Computed values

Formula	Space group	Functional	Result	expt.
rhombohedral HgVF6	R-3	r2SCAN meta-GGA	conduction-band density-of-states effective mass 3.7 m_e; conduction band effective density of states N_c at 300 K 1.8e+20 cm⁻³; separation between the lowest conduction band and the next one of the same spin 0.11 eV; valence-band density-of-states effective mass 28 m_e; N_v at 300 K 3.7e+21 cm⁻³; energy offset ΔE to the next same-spin valence band 2.11 eV	-
Ba2SiAsP	Pmmn	r2SCAN+rVV10	average interband ε₂ between 800 and 2500 nm 13	-
TaAsO4	C2/m	r2SCAN+rVV10	first-neighbor distance r(As–O) 1.72 Å; first-neighbor distance r(Ta–O) 1.93 Å	-
trigonal silver cobalticyanide	P-31m	r2SCAN shifted to the HSE06 gap	refractive index in the long-wavelength limit 1.79; high-frequency dielectric constant 3.22; RI at 589 nm 1.83; static electronic birefringence 0.103; birefringence Δn at 589 nm 0.107; Abbe's number 30	-
tetragonal Cr3RhIr4	I4/mmm	r2SCAN meta-GGA	mean atoms-in-molecules (AIM) charge on Cr 1.00 e; mean atoms-in-molecules (AIM) charge on Rh -0.15 e; mean atoms-in-molecules (AIM) charge on Ir -0.71 e	-
triclinic PuC10O2N2H10Cl4	P-1	r2SCAN+rVV10	average volume per atom 12.5 Å^3/atom	volume = 12.79 Å³/atom (100 K, diffraction)
tetragonal TiVMoMn	P4mm	r2SCAN meta-GGA	ε_2 at 3 eV excluding the intraband (Drude) term 20; ε_2 at 5 eV excluding the intraband (Drude) term 13	-
Ag3ZnGa12	P4/mmm	r2SCAN meta-GGA	electronic DOS at the Fermi energy 0.36 per eV per atom	-
Na2AmSe3	C2/m	r2SCAN+rVV10	net magnetic moment μ 0.83 μ_B/atom	-
rhombohedral Li3Mg5PbBi3	R3m	r2SCAN+rVV10	average volume per atom 25.9 Å^3/atom	-
SrCa2Ir	Pnma	r2SCAN meta-GGA	ε_2 at 3 eV excluding the intraband (Drude) term 8.6; ε_2 at 5 eV excluding the intraband (Drude) term 3.1	-
orthorhombic Co3Al	Cmcm	r2SCAN meta-GGA	elastic tensor component C44 62.2 GPa; elastic tensor component C55 148 GPa; elastic tensor component C66 152 GPa	-